Simulation summary

Formula & Symmetry & Case & Method & Result & observed \\
\hline
CaAu2P & Cm & - & rev-vdW-DF2 & density of states within about 0.2 eV of the Fermi level 0.428 states/eV per atom; mean Fermi velocity 4.357 10⁵ m/s & - \\
hexagonal Al$_{2}$GaLa$_{2}$Ge & P-6m2 & - & MS1 & density of states within about 0.2 eV of the Fermi level 0.401 states/eV per atom & - \\
A15 IrMo$_{3}$ & - & uniaxially strained by +1% along [111] & DFT (LDA) & density of states within about 0.2 eV of the Fermi level 1.144 states/eV per atom & - \\
monoclinic Al$_{2}$GaN$_{2}$Sb & Cm & - & SCAN & density of states within about 0.2 eV of the Fermi level 0.150 states/eV per atom & - \\
rhombohedral LaFeO3 & R-3c & +2.4% biaxial strain in the (0001) plane & r²SCAN+rVV10 & density of states within about 0.2 eV of the Fermi level 0.127 states/eV per atom; spin polarisation near the Fermi level -10.87 %; largest spin moment on one atom 4.067 μB; energy relative to the unstrained cell 14.35 meV/atom; mean in-plane stress, positive in tension 8.094 GPa & unstrained LaFeO3 (Pnma): ordered moment 4.65 μB (for Fe, 43 K, neutron powder diffraction) \\
hexagonal TiO$_{3}$ & P6$_{3}$/mmc & - & hybrid DFT (HSE06) & density of states within about 0.2 eV of the Fermi level 0.106 states/eV per atom & - \\
SrHf2Pt2 & I4/mmm & - & DFT (PBEsol) & density of states within about 0.2 eV of the Fermi level 0.573 states/eV per atom; shear modulus (Hill average) 43.48 GPa; Young's modulus (Hill average) 115.4 GPa; elastic constant C11 189.8 GPa; elastic constant C12 75.28 GPa; elastic constant C13 83.49 GPa & - \\
trigonal Mo$_{4}$W$_{3}$Nb$_{2}$ & P-3m1 & - & optB88-vdW & density of states within about 0.2 eV of the Fermi level 0.517 states/eV per atom & - \\